In4AlGaSb6 (space group P3m1), 2 + 2 superlattice by GGA-PBE -> volume 34.4 Å³/atom
Ta3Ti3BSi2 (space group P31m), superlattice with 2/2 periodicity by GGA-PBE -> volume 15.1 Å³/atom
ordered Hf0.5Ti0.5Si (space group Pmc21), superlattice with 1/1 periodicity by GGA-PBEsol -> volume 15.8 Å³/atom
PdPtGe2 (space group Pmc21) by GGA-PBEsol -> volume 16.0 Å³/atom
CoPtNi2Cu2 (space group P3m1), superlattice with 2/2 periodicity by EAM (force field) -> volume 11.8 Å³/atom
PdCuSn2 (space group Pmma) by PET-MAD-S 1.6 (machine-learned potential) -> volume 19.5 Å³/atom
CuPt-ordered InAlP2 (space group R3m) by GGA-PBE -> volume 23.5 Å³/atom
Mo (space group Im-3m) by r²SCAN -> volume 15.7 Å³/atom [measured: volume = 15.59 Å³/atom (diffraction)]
Ag2Cu2NiPdSn2 (space group Pm), superlattice with 1/1 periodicity by GGA-PBE -> volume 16.6 Å³/atom
ordered NiGe0.5Si0.5 (space group P21/m) by MACE-MPA-0 (machine-learned potential) -> volume 12.9 Å³/atom
MoWSe2Te2 (space group P3m1), superlattice with 2/2 periodicity by MACE-MPA-0+D3(BJ) (machine-learned potential) -> volume 22.3 Å³/atom
TiNbRu2 (space group P4/mmm) by GGA-PBE -> volume 15.2 Å³/atom
In2Al2As3Sb (space group C2) by PET-MAD-S 1.6 (machine-learned potential) -> volume 27.0 Å³/atom
NiAs-type FeTe by GGA-PBEsol -> volume 17.3 Å³/atom [measured: volume = 17.67 Å³/atom (diffraction)]
PdAuSn4Bi4 (space group C2), superlattice with 1/1 periodicity by GGA-PBEsol -> volume 26.3 Å³/atom
MoWGe2Si2 (space group P4mm), superlattice with 1/1 periodicity by SevenNet-l3i5 (machine-learned potential) -> volume 14.5 Å³/atom